Computed values

Fe5In (Cmmm)
functional: vdW-DF-cx
remark: doubtful: it includes the strain energy of another functional's geometry
formation energy: 0.19 eV per atom

Pb2HfTiO6 (P4/mmm)
functional: MGGAC
computed minimum direct band gap: 1.958 eV

VCoSi (Pnma), +3% (010) biaxial strain
functional: r²SCAN-L
density of states within about 0.4 eV of the Fermi energy: 0.734 states/eV per atom

CO2 (Pbcn)
functional: r²SCAN+D3(BJ)-ATM
computed minimum direct band gap: 7.341 eV

TiNb3CN3 (R3m), -3% (10-10) biaxial strain
functional: rev-vdW-DF2
computed E_gap: 0.00 eV

SnC (P6_3mc)
functional: DFT (PBEsol)
electron effective mass m*: 0.09 m_0

VNi (Pm-3m)
functional: rev-vdW-DF2
density of states within about 0.2 eV of the Fermi energy: 1.734 states/eV per atom
mean carrier speed at the Fermi energy: 2.617 10⁵ m/s
spin polarization near the Fermi level: 6.26 %
largest single-site spin moment (m_max): 0.756 μ_B

Hf2TaWCr8 (P-4m2)
functional: MACE-MPA-0 (machine-learned potential)
lowest optical phonon frequency at Γ (imaginary shown as negative): 74.50 1/cm

SiI3F (Pnma), at p = 4.5 GPa
functional: PBE0
computed minimum direct band gap: 4.475 eV

pyrite-type GeN2 (Pa-3)
functional: MS2
remark: doubtful
directionally averaged hole effective mass (harmonic mean): 0.501 m_0

Rh2O3(II)-type Fe2O3 (Pbcn)
functional: rigid-ion Morse (force field)
cell volume per atom: 9.2 Å3/atom
observed: Fe2O3 (R-3c): volume = 10.09 Å³/atom (diffraction)

BaCa2GaO4F (I4/mcm), on the lattice of BaSr2GaO4F
functional: HLE17
computed E_gap: 4.46 eV

Ag2ZnSiO4 (C2/m)
functional: MACE-MPA-0 (machine-learned potential)
cell volume per atom: 12.0 Å3/atom
observed: Ag2ZnSiO4 (Pc): volume = 12.98 Å³/atom (diffraction)

Lu2Mo2C3 (C2/m), +0.75% biaxial strain in the (001) plane
functional: r2SCAN meta-GGA
density of states within about 0.2 eV of the Fermi energy: 0.303 states/eV per atom
elastic strain energy: 1.589 meV per atom
avg. in-plane stress (+ = tension): 2.675 GPa

In3Al2Sb3As2 (Cm), at 1 GPa
functional: PBE0
computed E_gap: 1.49 eV

wurtzite ZnO, +1.2% (10-10) biaxial strain
functional: r²SCANh
computed E_gap: 2.04 eV
observed: unstrained ZnO (hexagonal, P63mc): band gap = 3.35 eV